First-principles data

W2MoN3 (R32) (R32 order with 42% unlike pairs) was studied in r2SCAN, where its electronic DOS in a window of about ±0.4 eV centered on the Fermi energy equals 0.516 states/eV per atom.

Within PBE, TiAlNb5Ru7 (Amm2) (+2% uniaxial strain along [010]) (remark: doubtful: the average over energy may be far from the value at the Fermi level itself, and can even change the other way) is found to have an electronic DOS in a window of about ±0.4 eV centered on the Fermi energy of 0.766 states/eV per atom.

Within PBEsol, monoclinic RuCo₂NiSi₈ (Cm) is found to have an electronic DOS in a window of about ±0.4 eV centered on the Fermi energy of 0.351 states/eV per atom.

Within PBE+D3(BJ), orthorhombic palladium disulfide (Pbca) (-0.8% isotropic strain within the (001) plane) (remark: doubtful) is found to have an electronic DOS in a window of about ±0.4 eV centered on the Fermi energy of 0.167 states/eV per atom.

monoclinic Ge₅S₃Se₇ (Cm) was studied in rev-vdW-DF2, where its electronic DOS in a window of about ±0.4 eV centered on the Fermi energy equals 0.273 states/eV per atom.

Within LDA, trigonal Sb₈Se₃S (P3m1) (remark: doubtful) is found to have an electronic DOS in a window of about ±0.4 eV centered on the Fermi energy of 0.443 states/eV per atom.

As measured, PdCrO2 (R-3m) has an ordered moment of 2.2 μB (for Cr, at 2 K, by neutron diffraction, on a single crystal). Within r2SCAN, monoclinic PdCrO₂ (C2/m) is found to have an electronic DOS in a window of about ±0.4 eV centered on the Fermi energy of 0.150 states/eV per atom and a maximum spin magnetic moment on a single atom of 2.248 Bohr magnetons.

orthorhombic Mg₁₄SiBi (Amm2) was studied in rSCAN, where its electronic DOS in a window of about ±0.4 eV centered on the Fermi energy equals 0.388 states/eV per atom.